Compound	Symmetry	Functional	Result	expt.
(010) Nb2CH2 surface	Fdd2	r²SCAN	surface energy 1.43 J/m2	-
LuTaO4 (lutetium tantalate)	I4_1md	HSE	static k value 43.9	LuTaO4 (M'-type fergusonite, P2/a, P2/c): static permittivity = 16.2 (ceramic, 300 K, infrared reflectivity fit)